DFT results

Formula; Space group; Functional; Mean plasma frequency [eV]; measured
MgTaN2; I41/amd; r2SCAN, from the Fermi surface; 5.53; -
ZrRu₂Au; P4/mmm; r2SCAN, from the Fermi surface; 5.67; -
hexagonal barium zirconium selenide; P6₃/mmc; r2SCAN+rVV10, from the Fermi surface; 0.39; -
Ni₃RhGa₄; P4/mmm; r2SCAN, from the Fermi surface; 5.46; -
Au₂InGa₂; P3̄m1; r2SCAN+rVV10, from the Fermi surface; 7.86; -
SnTaS₂; P6₃/mmc; r2SCAN+rVV10, from the Fermi surface; 4.32; -
Mo3S3Br; R-3; r2SCAN, from the Fermi surface; 1.53; -
Zr₄TlC₃; R3̄m; r2SCAN, from the Fermi surface; 3.31; -
Ti₄Cd₃; I4/mmm; r2SCAN, from the Fermi surface; 3.65; -
La₂Rh₂Sn; P4/mbm; r2SCAN, from the Fermi surface; 3.46; -
Y2Rh3Ge; R-3m; r2SCAN, from the Fermi surface; 4.36; -
ScCoGa₅; P4/mmm; r2SCAN, from the Fermi surface; 4.74; -
BaPd₂Ge; Pmmn; r2SCAN+rVV10, from the Fermi surface; 3.83; -
ZrN (zirconium nitride); P6₃/mmc; r2SCAN, from the Fermi surface; 2.33; ZrN (Fm-3m): plasma energy 8.07 eV (film, 295 K, Drude-Lorentz fit to published optical spectra)
ZrP₂ (zirconium diphosphide); Pnma; r2SCAN, from the Fermi surface; 2.25; -
Sc₃Ni₂Zn₉; Immm; r2SCAN, from the Fermi surface; 4.09; -
Hf3Se2; I4/mmm; r2SCAN+rVV10, from the Fermi surface; 3.60; -
CuIn₂Se₄; I4̄; r2SCAN+rVV10, from the Fermi surface; 2.57; -
CsCl-type ruthenium aluminide; -; r2SCAN, from the Fermi surface; 8.03; -
Pd4Cu3; C2/m; r2SCAN, from the Fermi surface; 5.25; -
TiMoB; Cmcm; r2SCAN, from the Fermi surface; 5.06; -
Pt₂Al; Pmma; r2SCAN, from the Fermi surface; 1.91; -
Ra₂Ge; Fm3̄m; r2SCAN, from the Fermi surface; 0.56; -
Pd₄Pt₄Sn; I4/mmm; r2SCAN+rVV10, from the Fermi surface; 5.50; -
Sc₂AlSi; Amm2; r2SCAN, from the Fermi surface; 3.36; -
Rb₄BaF₅; I4/m; r2SCAN, from the Fermi surface; 1.33; -
MgAg₅Au₄; P1̄; r2SCAN, from the Fermi surface; 7.51; -
LiNi₂Si; Fm3̄m; r2SCAN, from the Fermi surface; 6.96; -
Sc₅Bi₄Te; I4/m; r2SCAN+rVV10, from the Fermi surface; 3.02; -
PdTe₂ (palladium ditelluride); P3̄m1; r2SCAN, from the Fermi surface; 5.60; plasma energy 4.5 eV (in the basal plane, 10 K, infrared reflectivity)
HfZrC₂; P4/mmm; r2SCAN, from the Fermi surface; 3.21; -
Sb₃Te₂S₂; C2/m; r2SCAN+rVV10, from the Fermi surface; 3.77; -